| Compound | Space group | System | Theory | Remark | Cell volume per atom [Å^3/atom] | lab value |
|---|---|---|---|---|---|---|
| ordered Mg0.5Zn0.5O | P3m1, No. 156 | - | MACE-MPA-0 (machine-learned potential) | - | 12 | - |
| ordered Hg0.25Zn0.75Te | P3m1, No. 156 | - | PBEsol | - | 30 | - |
| In2Ag3Bi2 | C2/m, No. 12 | - | LDA | - | 23 | - |
| PrCr2B2 | Fddd, No. 70 | - | PBE | - | 14 | - |
| CdMn4P4S | I4/mmm | - | PBEsol | - | 17 | - |
| Na6Ti2VF18 | P-3m1, No. 164 | - | PBE+U | - | 14 | - |
| ordered TlTa0.5Nb0.5O3 | P4/mmm, No. 123 | +3% uniaxial strain along [110] | PBEsol | - | 13 | - |
| magnesium aluminate | Imma, No. 74 | - | PBE | - | 10 | MgAl2O4 (Fd-3m): volume = 9.42 Å³/atom (diffraction) |
| InAl2N2As | Imm2, No. 44 | - | PBEsol | - | 15 | - |
| PtCrO2 | R-3m, No. 166 | - | SevenNet-l3i5 (machine-learned potential) | not the ground state | 12 | - |
| copper(I) iodide | P-3m1, No. 164 | - | PBE+D3(BJ) | - | 26 | CuI (F-43m): volume = 27.74 Å³/atom (diffraction) |
| Mn2FeCo | Pmm2, No. 25 | - | PET-OMat-S (machine-learned potential) | - | 10 | - |
| vanadium dioxide(B) | - | - | PET-OMat-S (machine-learned potential) | - | 12 | volume = 11.42 Å³/atom (diffraction) |
| B20 RhGe | P213 | - | PBEsol | - | 14 | RhGe (Pnma): volume = 15.01 Å³/atom (diffraction) |
| dimolybdenum carbide | P-31m, No. 162 | - | MACE-MPA-0 (machine-learned potential) | - | 12 | - |
| Cd5S3Se2 | R3m | - | PBE+D4 | - | 27 | - |
| L10 FePd | P4/mmm | - | EAM (force field) | - | 13 | - |
| ordered Hf0.5Ti0.5GeSi | C2, No. 5 | -1.6% uniaxial strain along [001] | SevenNet-0 (machine-learned potential) | - | 16 | - |
| titanium disulfide | P-3m1, No. 164 | +0.75% uniaxial strain along [11-20] | PBE+D3(BJ) | - | 18 | unstrained TiS2 (P-3m1): volume = 19.14 Å³/atom (diffraction) |
| SnSiO4 | Cmmm | +1.6% biaxial strain in the (100) plane | PBE | - | 10 | - |
| ordered Pb2Hf0.5Zr0.5SnO6 | Amm2, No. 38 | -1% biaxial strain in the (100) plane | PET-OMAD-S (machine-learned potential) | - | 14 | - |
| Sc2InAlN4 | Pmmm | +0.75% biaxial strain in the (001) plane | PET-OMat-S (machine-learned potential) | - | 11 | - |
| TaNb2AsO10 | Pm, No. 6 | - | revTPSS | - | 16 | - |
| Zr5CuSn3 | P63/mcm | - | r2SCAN | - | 21 | - |
| ordered Ge1.5Si0.5C | P3m1, No. 156 | at 3 GPa | AM05 | - | 14 | - |
| ordered In0.5Ga0.5P | R3m, No. 160 | - | PBE | - | 24 | - |
| ordered Ba0.5Sr0.5Hf0.5Zr0.5O3 | P42/mmc, No. 131 | - | r2SCAN+D3(BJ)-ATM | - | 14 | - |
| YGaAlN3 | Cm, No. 8 | Cm order with 57% unlike pairs | PET-MAD-S 1.6 (machine-learned potential) | - | 13 | - |
| Zn3SSeTe | Imm2, No. 44 | - | MACE-MPA-0 (machine-learned potential) | - | 24 | - |
| HfTi5N6 | P2/m, No. 10 | - | PET-OMat-S (machine-learned potential) | - | 10 | - |
| TiVO4 | P-421m | - | CHGNet 0.3.0 (machine-learned potential) | - | 11 | - |
| ZrCoNiSi2 | I-4m2 | - | PBE | - | 14 | - |